DFT results

We ran r2SCAN meta-GGA on zirconium antimonide (ZrSb) [P213] and found that its volume is 23 Å³ per atom.

When rubidium technetium oxide (RbTcO3) [Pm-3m] is calculated with r2SCAN meta-GGA, the volume is 12 Å³ per atom.

When TiNb2Al [P42/mmc] is calculated with r2SCAN meta-GGA, the volume is 17 Å³ per atom.

When BNb2Sb [P63/mmc] is calculated with r2SCAN meta-GGA, the volume is 16 Å³ per atom.

We ran r2SCAN+rVV10 on lithium mercury aluminum chloride (LiHg2AlCl6) [P1] and found that its volume is 25 Å³ per atom.

When the Mg-Pd-Sn compound MgPd2Sn [Cmcm] is calculated with r2SCAN meta-GGA, the volume is 18 Å³ per atom.

We ran r2SCAN meta-GGA on BF4In [R3m] and found that its volume is 17 Å³ per atom. Experiment gives BF4In (Pnma) a volume of 16.09 Å³/atom (diffraction).

We ran r2SCAN meta-GGA on LiPdAgSb [F-43m] and found that its volume is 17 Å³ per atom.

When Ga3Al2SbAs4 [Cm] is calculated with r2SCAN meta-GGA, the volume is 24 Å³ per atom.

We ran rev-vdW-DF2 on ThTe2Br2 [P-1] and found that its volume is 36 Å³ per atom.

When sodium lead oxide (Na2Pb2O3) [C2/m] is calculated with r2SCAN meta-GGA, the volume is 22 Å³ per atom.

We ran r2SCAN meta-GGA on BaGe2Mg2O7 [Cmcm] and found that its volume is 15 Å³ per atom.